Benchmark for MnSbSe2Br (Pnma)

### Volume
| source | value | notes |
|---|---|---|
| r²SCAN+rVV10 | 25.14 Å³/atom | calculated |
| lab | 25.57 Å³/atom | diffraction |